Simulation summary

We ran CHGNet 0.3.0 (machine-learned potential) on tetragonal Zn2SSe [P-4m2] and found that its volume per atom is 21.8 A^3/atom. When HT-CoLiO2 is calculated with PBEsol, the volume per atom is 8.0 A^3/atom. Measurements on it find a volume of 8.04 Å³/atom (298 K, diffraction).